Computed values

Task: estimate the PET-MAD-S 1.6+D3(BJ) (machine-learned potential) result for germanium tetrachloride [C2/c] (at a pressure of 3 GPa).
Answer: volume 23 Å^3/atom
In the lab, GeCl4 (P21/c) at ambient pressure shows a volume of 29.76 Å³/atom (193 K, diffraction).

Task: estimate the GGA-PBEsol result for Y2SbSe [P4/mmm].
Answer: volume 26 Å^3/atom

Q: What does r²SCAN give for TiNiCuAl [F-43m]?
A: The volume is 13 Å^3/atom.

Q: What does GGA-PBEsol give for ordered CuS0.5Te0.5 [P-4m2] ((100) in-plane biaxial strain of +1.6%)?
A: The volume is 20 Å^3/atom.